Simulation summary

1. Ge$_{5}$Si (Imm2), +1% biaxial strain in the (001) plane, other dimensions held: r2SCAN0 (remark: doubtful: the step to a band edge, which was taken from another method's bands, may not hold here) theoretical smallest direct gap 1.851 eV
2. β-silicon nitride, -1% uniaxial strain along [1-100]: r2SCAN theoretical smallest direct gap 5.181 eV; vs measured: unstrained Si3N4 (cubic spinel, Fd-3m): band gap = 4.8 eV (powder, soft X-ray absorption and emission spectroscopy)
3. ordered Sc$_{0.8}$Al$_{0.2}$N (Immm), +3% biaxial strain in the (001) plane: r2SCAN theoretical smallest direct gap 1.273 eV
4. HfAsI (P3m1), +2% biaxial strain in the (0001) plane, other dimensions held: GW (G₀W₀@PBE) (remark: doubtful: the step to a band edge, which was taken from another method's bands, may not hold here) theoretical smallest direct gap 2.543 eV
5. Ca2TiSnO6 (P4/mmm): AM05 theoretical smallest direct gap 2.457 eV
6. HfSeS, two-dimensional (2D) nanosheet: rSCAN theoretical smallest direct gap 1.953 eV
7. CaSnPbCl$_{6}$ (P312), +2.4% biaxial strain in the (0001) plane: HSE06@PBE theoretical smallest direct gap 3.619 eV
8. Zn$_{2}$InAl$_{3}$O$_{8}$ (R$\bar{3}$m): HSE06 theoretical smallest direct gap 4.732 eV
9. zirconium silicate (Cmmm), on the lattice of GeSiO4: HSE06 theoretical smallest direct gap 2.881 eV
10. ε-gallium selenide: HSE06@PBE theoretical smallest direct gap 1.526 eV; vs measured: smallest direct gap = 2.03 eV (ε, single crystal, optical absorption)
11. loellingite iron diarsenide: PBEsol theoretical smallest direct gap 0.468 eV
12. wurtzite gallium nitride (P6$_{3}$mc), +2.4% biaxial strain in the (11-20) plane: PBEsol theoretical smallest direct gap 1.479 eV; vs measured: unstrained GaN (P63mc): band gap = 3.5 eV (bulk)
13. Li$_{2}$GaAlO$_{4}$ (C2/m): PBE0@PBE theoretical smallest direct gap 7.212 eV
14. wurtzite CuCl (P63mc), -2% uniaxial strain along [1-100]: HSE06 theoretical smallest direct gap 2.375 eV; vs measured: unstrained CuCl (F-43m): band gap = 3.4 eV (0 K)
15. Ba2TiSnO6 (P4/mmm): BLYP theoretical smallest direct gap 1.157 eV
16. Cd2SeTe (Pmn21), +4.5% shear strain between [001] and [100]: LDA (remark: doubtful: the gap is so narrow that the bands may be crossed or inverted) theoretical smallest direct gap 0.123 eV
17. Cd$_{2}$MgS$_{3}$ (P3m1): PBEsol theoretical smallest direct gap 1.498 eV
18. LiBaLaTeO6 (F-43m): LDA+U theoretical smallest direct gap 3.466 eV
19. SnWO5 (Pmc21): PBEsol theoretical smallest direct gap 0.708 eV
20. tungsten trioxide (P$\bar{4}$2$_{1}$m): HSE06@PBE theoretical smallest direct gap 2.790 eV; vs measured: WO3 (P21/c): smallest direct gap = 3.5 eV (direct optical gap, photoelectrochemical)
21. GeSi$_{11}$ (Pmm2): HSE06 theoretical smallest direct gap 1.288 eV
22. ordered Sc$_{0.5}$Ga$_{0.5}$N (R$\bar{3}$m): r2SCAN theoretical smallest direct gap 3.359 eV
23. demicheleite-(Cl) (BiSCl) (Pnma), -1.5% biaxial strain in the (001) plane: PBE+D3(BJ) theoretical smallest direct gap 1.974 eV; vs measured: unstrained BiSCl (Pnma): band gap = 1.89 eV (experimental value quoted from Springer Materials)
24. lithium tetrabromoaluminate (P$\bar{4}$m2): GW (G₀W₀@LDA) theoretical smallest direct gap 1.638 eV